compound  space group  method  cell volume per atom [Å³ per atom]  expt.
BaB2ZrO6  R-3  MS1  13.3  BaB2ZrO6 (R3c): volume = 13.07 Å³/atom (diffraction)
Sr₆AsN  C2/m, no. 12  LDA  34.9  -
KLi₂CuO₂  I4/mmm, no. 139  SOGGA  12.7  -
TaNbWC₂  P2/m, no. 10  PBEsol  12.2  -